Simulation summary

- InAlSe2 (I-42d): r2SCAN volume 27.9 Å³/atom
- CH3N3O2Se (P-1), (010) in-plane biaxial strain of +1.6%: HSE06+D3 calculated direct band gap 5.235 eV
- kyanite (Al2SiO5) (P-1), -2.4% uniaxial strain along [100]: r2SCAN (remark: doubtful) E(ε) − E(0) 6.345 meV/atom
- orthorhombic ZnSiN2 (Pna21): PBE0 calculated direct band gap 5.897 eV
- Mg4CsSbAs2 (P4/mmm), +2% biaxial strain in (100), no Poisson relaxation: HSE06 calculated bandgap energy 1.53 eV
- indium aluminum arsenide (In4AlAs5) (Cm), (100) in-plane biaxial strain of -1.5%: MACE-MPA-0 (machine-learned potential) E(ε) − E(0) 3.763 meV/atom, direction-averaged in-plane stress σip (positive for tension) -1.431 GPa
- CoAsS (Pmn21): PBEsol volume 14.3 Å³/atom; vs experiment: CoAsS (Pca21): volume 14.51 Å³/atom (diffraction)
- intermetallic LaCoNiGa5 (C2/c): HSE06 (remark: doubtful: it includes the strain energy of another functional's geometry) energy relative to the Imm2 ordering -2.087 meV/atom